Calculated properties

LaY2Cu (#99) was studied in r²SCAN+SOC, where its energy of formation equals -0.05 eV per atom.

Within MACE-MPA-0 (machine-learned potential), BeHg3TeS3 (#160) is found to have a volume of 25.6 Å³ per atom.

Within HSE, Ag2HgGeSe2Te2 (#42) is found to have a calculated band gap of 0.26 eV.

Within BEEF-vdW, thortveitite (Sc2Si2O7) is found to have an energy of formation of -3.23 eV per atom.

Within WC, NbAu2 (#139) is found to have an energy of formation of -0.15 eV per atom.

BaSnF4 (P4/mmm) was studied in MS1, where its mean electron mass equals 0.55 electron masses.

YTaO4 (#36) was studied in HSE, where its energy of formation equals -3.37 eV per atom. Experimentally, YTaO4 (M' monoclinic, P2/c) has a formation enthalpy of -2067 kJ/mol, or -3.571 eV/atom (powder, 298 K, oxide melt solution calorimetry with literature oxide enthalpies).

Nb4Mo (#87) was studied in HSE, where its energy of formation equals -0.06 eV per atom.

CaCu4In (F-43m) (+1.5% uniaxial strain along [001]) was studied in HSE03, where its calculated band gap equals 0.00 eV.

Cd2Zn5S4Se3 (#160) was studied in r²SCAN, where its lowest optical phonon at the zone centre (negative if imaginary) equals 25.69 cm⁻¹, its mean lattice thermal conductivity at 300 K equals 5.374 W/(m K), its lattice thermal conductivity across the c axis at 300 K equals 6.082 W/(m K), its lattice thermal conductivity along the c axis at 300 K equals 3.957 W/(m K) and its mean lattice thermal conductivity at 300 K with a single isotope of each element equals 5.541 W/(m K).

Within MACE-MPA-0 (machine-learned potential), TaAu2 (#139) is found to have a lowest optical phonon at the zone centre (negative if imaginary) of 103.5 cm⁻¹.

Within r²SCAN, CuSO4 (#82) (remark: doubtful: the cells may be in different spin or electronic states, so their differences needn't come from the stated change) is found to have a lowest optical phonon at the zone centre (negative if imaginary) of 119.0 cm⁻¹.

NiB4 (R-3m) (+2% biaxial strain in the (0001) plane) was studied in SG4, where its density of states within about 0.2 eV of the Fermi level equals 0.180 states/eV per atom, its energy relative to the unstrained cell equals 7.275 meV/atom and its mean in-plane stress, positive in tension equals 8.074 GPa.

D022 VNi3 (#139) (strained +3.38% in shear between [100] and [001]) was studied in DFT-LDA, where its calculated band gap equals 0.00 eV.

Y3CuSnS7 (#173) was studied in r²SCAN, where its lattice constant a equals 9.737 Å, its lattice constant c equals 6.259 Å, its density equals 4.352 g/cm³, its mean distance to the nearest neighbour equals 2.415 Å, its shortest distance from Cu to its first shell of neighbours equals 2.212 Å and its longest distance from Cu to its first shell of neighbours equals 2.212 Å. In the lab, it shows a = 9.677 Å (hexagonal) and a density of 4.468 g/cm³ (hexagonal, X-ray density).

Within GGA-PBEsol, TaNb2Mo3 (P4/mmm) is found to have a resistivity at 300 K of 4.5 μΩ cm.

Within DFT-LDA, CuPt-ordered InGaP2 (R3m) is found to have a volume of 22.3 Å³ per atom.

Ga3AlN2As2 (Cm) (on the lattice of Ga3AlN2P2) was studied in r²SCAN (remark: without LO-TO splitting), where its top optical phonon equals 597 cm⁻¹.

Within GGA-PBEsol, Ca2OS (#166) is found to have a calculated smallest direct gap of 2.827 eV.

Ba3SSe2 (C2/c) was studied in TASK, where its calculated band gap equals 3.37 eV.

Within PET-OMat-S (machine-learned potential), MnGa4 (#229) (-1% isotropic strain within the (001) plane) is found to have a volume of 17.5 Å³ per atom.

Within GGA-PBEsol, Ca2AlTaO6 (Fm-3m) is found to have a bulk modulus of 190 GPa.

Within HSE, Hf2Ti2N3 (#44) (remark: doubtful: the average over energy may be far from the value at the Fermi level itself, and can even change the other way) is found to have a density of states within about 0.2 eV of the Fermi level of 0.288 states/eV per atom.

Within PET-OMat-S (machine-learned potential), cubic ZnS is found to have a mean lattice thermal conductivity at 300 K of 33.25 W/(m K) and a mean lattice thermal conductivity at 300 K with a single isotope of each element of 37.21 W/(m K). In the lab, it shows a thermal conductivity of 27 W/(m K) (cubic, single crystal, undoped).